Computed values

Sn5SSe4 (Immm, No. 71) by DFT-PBEsol -> calculated band gap 0.00 eV
CuAu-ordered GaInP2, +2% (001) biaxial strain, out-of-plane dimension fixed by DFT-PBE -> calculated band gap 0.54 eV; vs lab value: unstrained GaInP2 (alloy, F-43m): band gap = 1.9 eV (295 K)
NbOBr3 (C2/m, No. 12), in the PaOBr3 lattice by DFT (r2SCAN) -> calculated band gap 1.78 eV
Bi6Te5Se (P3m1, No. 156), -3% (0001) biaxial strain, out-of-plane dimension fixed by PBE+D3(BJ) (remark: doubtful: the k-points may have missed a band edge, or a crossing of bands) -> calculated band gap 0.17 eV